{"formula": "sodium zirconium bromide (Na2ZrBr6)", "sg": "P-31m, trigonal", "xc": "r2SCAN meta-GGA", "V/N [Å³ per atom]": 30.3}
{"formula": "cesium iron fluoride (Cs3Fe4F12)", "sg": "Cm, monoclinic", "xc": "r²SCAN+rVV10", "V/N [Å³ per atom]": 16.5}
{"formula": "potassium superoxide (KO2)", "sg": "C2/c, monoclinic", "xc": "r2SCAN meta-GGA", "V/N [Å³ per atom]": 19.2, "experiment": "KO2 (I4/mmm): volume 18.16 Å³/atom (diffraction)"}
{"formula": "cobalt chromium fluoride (CoCrF6)", "sg": "P21/c, monoclinic", "xc": "r²SCAN+U", "V/N [Å³ per atom]": 12.1}
{"formula": "vanadium cobalt nickel silicide (V4Co2Ni3Si3)", "sg": "C2, monoclinic", "xc": "r2SCAN meta-GGA", "V/N [Å³ per atom]": 11.6}
{"formula": "intermetallic WFe2Co3Al4", "sg": "R-3m, rhombohedral", "xc": "r2SCAN meta-GGA", "V/N [Å³ per atom]": 11.9}
{"formula": "Th2Fe2Co9Ni6", "sg": "R-3m", "xc": "r2SCAN meta-GGA", "V/N [Å³ per atom]": 12.9}
{"formula": "V3Co2P", "sg": "Fd-3m", "xc": "r2SCAN meta-GGA", "V/N [Å³ per atom]": 11.9}
{"formula": "strontium iron ruthenium oxide (Sr2FeRuO6)", "sg": "C2/m, monoclinic", "xc": "PBE+U", "V/N [Å³ per atom]": 12.4}
{"formula": "intermetallic Y3Co2Ni7", "sg": "R-3m, rhombohedral", "xc": "r2SCAN meta-GGA", "V/N [Å³ per atom]": 14.3}
{"formula": "titanium tantalum gallium carbide (Ti2Ta2GaC3)", "sg": "P63/mmc, hexagonal", "xc": "r2SCAN meta-GGA", "V/N [Å³ per atom]": 12.4}
{"formula": "CoGe2", "sg": "Cmce", "xc": "DFT (PBEsol)", "V/N [Å³ per atom]": 14.0}
{"formula": "Sc2VF9", "sg": "Cmmm", "xc": "r²SCAN+U", "V/N [Å³ per atom]": 17.1}
{"formula": "As3S6I", "sg": "P-1, triclinic", "xc": "r²SCAN+rVV10", "V/N [Å³ per atom]": 28.5}
{"formula": "intermetallic YbLuGa4", "sg": "Pmma, orthorhombic", "xc": "r2SCAN meta-GGA", "V/N [Å³ per atom]": 19.5}
{"formula": "spinel cobalt ferrite", "sg": "Fd-3m, cubic", "xc": "r²SCAN+U", "V/N [Å³ per atom]": 10.8}
{"formula": "double perovskite cesium sodium scandium chloride", "sg": "Fm-3m, cubic", "xc": "r2SCAN meta-GGA", "V/N [Å³ per atom]": 29.0}
{"formula": "sodium calcium bismuth iodide (NaCaBiI6)", "sg": "P312, trigonal", "xc": "vdW-DF-cx", "V/N [Å³ per atom]": 40.9}
{"formula": "BaIr2Zn3", "sg": "P6/mmm", "xc": "r2SCAN meta-GGA", "V/N [Å³ per atom]": 19.0}
{"formula": "lanthanum iodide (La2I3)", "sg": "P-3m1, trigonal", "xc": "r²SCAN+rVV10", "V/N [Å³ per atom]": 36.6}
{"formula": "CdBiO2Br", "sg": "P21/m, monoclinic", "xc": "vdW-DF3-opt2", "V/N [Å³ per atom]": 20.2}
{"formula": "intermetallic CaMnSn", "sg": "P4/nmm, tetragonal", "xc": "r2SCAN meta-GGA", "V/N [Å³ per atom]": 25.1, "experiment": "volume 25.13 Å³/atom (diffraction)"}
{"formula": "strontium iron titanium oxide (Sr3Fe2TiO9)", "sg": "P4/mmm, tetragonal", "xc": "r2SCAN meta-GGA", "V/N [Å³ per atom]": 11.5}
{"formula": "K6Mg5(CO3)8", "sg": "R-3m", "xc": "r²SCAN+rVV10", "V/N [Å³ per atom]": 11.6}